First-principles data

When GaInP2 (alloy, F-43m) is measured, the electron mass is 0.092 m_e (film, optically detected cyclotron resonance). GaInP2 [P-4m2] was studied in MS2, where its mean electron mass equals 0.10 electron masses.
As measured, unstrained PdSb (P63/mmc) has a volume of 20.10 Å³/atom (diffraction). Within DFT-LDA, NiAs-type PdSb (+2% biaxial strain in the (0001) plane) is found to have a volume of 20 Å³ per atom.